Calculated properties

Crystal & Space group & Case & expt. & Method & Cell volume per atom [Å³ per atom] \\
\hline
tetragonal Sr$_{2}$GeAl$_{7}$ & P-4m2 & - & - & SevenNet-0 (machine-learned potential) & 22.3 \\
orthorhombic CuGaSeTe & I2$_{1}$2$_{1}$2$_{1}$ & - & - & PET-MAD-S 1.6 (machine-learned potential) & 24.6 \\
cubic Zn-Al compound Zn$_{3}$Al & Pm-3m & - & - & LDA & 14.2 \\
Na2BaPtO4 & I-4m2 & - & - & HSE03 & 15.3 \\
tetragonal rubidium magnesium phosphide (RbMgP) & P4/nmm & - & - & BLYP & 29.3 \\
trigonal Tl$_{2}$Ga$_{2}$S$_{3}$Te & P3m1 & P = 2 GPa & - & LDA & 24.1 \\
Ru3RhSn8 & P422 & +2% biaxial strain in the (100) plane & - & PBEsol & 19.8 \\
tetragonal titanium vanadium germanide (TiVGe) & I4/mmm & +1% strain applied along the [100] axis & - & HSEsol & 14.4 \\
YSc2InN4 & P4/mmm & +2% biaxial strain in the (001) plane & - & MACE-MPA-0 (machine-learned potential) & 13.1 \\
trigonal lanthanum ruthenium bismuth oxide (LaRuBiO$_{6}$) & P312 & - & - & r²SCAN+rVV10 & 14.5 \\
tetragonal ordered Sc$_{0.5}$Al$_{0.5}$N & P4/mmm & +0.8% biaxial strain parallel to (001) & - & PBEsol & 10.0 \\
orthorhombic lithium ozonide & Imm2 & - & volume = 9.78 Å³/atom (diffraction) & r2SCAN & 9.3 \\
Sr2YLuAg2Se6 & Cm & - & - & SevenNet-l3i5 (machine-learned potential) & 26.3 \\
tetragonal V-Pd compound V$_{8}$Pd & I4/mmm & - & - & MACE-MPA-0 (machine-learned potential) & 13.5 \\
Pb2SnSSe2 & Imm2 & - & - & HSE06 & 27.9 \\
TaNi5 & F-43m & -1.2% uniaxial strain along [111] & - & PET-MAD-S 1.6 (machine-learned potential) & 11.5 \\
SrS2 & C2/c & - & - & r2SCAN & 25.7 \\
Ba3S2Se & P-3m1 & - & - & PET-OMat-S (machine-learned potential) & 34.9 \\
orthorhombic zirconium oxide (Zr$_{2}$O) & Pnnm & - & - & HSE12s & 15.7 \\
cubic Rh-Sn compound RhSn$_{2}$ & Fm-3m & -2% biaxial strain parallel to (001) & unstrained RhSn2 (I4/mcm): volume = 19.37 Å³/atom (diffraction) & r2SCAN & 20.9 \\
tetragonal Au-Ag compound AuAg$_{3}$ & I4/mmm & - & - & vdW-DF3-opt2 & 17.2 \\
hexagonal-diamond germanium & - & +1.2% biaxial strain parallel to (11-20) & unstrained Ge (Fd-3m): volume = 22.64 Å³/atom (298 K, diffraction) & AM05 & 23.6 \\
hexagonal Pb$_{5}$HgSe$_{4}$Te$_{2}$ & P-6m2 & - & - & PBEsol & 35.9 \\
orthorhombic aluminum & Cmcm & - & Al (Fm-3m): volume = 16.41 Å³/atom (diffraction) & rVV10 & 17.7 \\
Ba2Au3Ga & Pmm2 & - & - & BEEF-vdW & 29.7 \\
trigonal Zn$_{2}$Hg$_{2}$SeTe$_{3}$ & P3m1 & -0.8% biaxial strain parallel to (10-10) & - & HSE06 & 30.4 \\
PdNb2S4TeSe & Cm & - & - & rVV10 & 21.8 \\
cubic W-Al compound WAl & Fd-3m & - & - & AM05 & 14.8 \\
MgTaIr2 & Fm-3m & - & - & rev-vdW-DF2 & 15.6 \\
orthorhombic molybdenum titanium silicide (MoTi$_{3}$Si$_{4}$) & Pmm2 & - & - & PET-OMat-S (machine-learned potential) & 14.9 \\
CuGa2AsS2 & I-4m2 & - & - & LDA & 19.5 \\
ZnCdSi2P3As & P1 & - & - & r2SCAN & 20.7 \\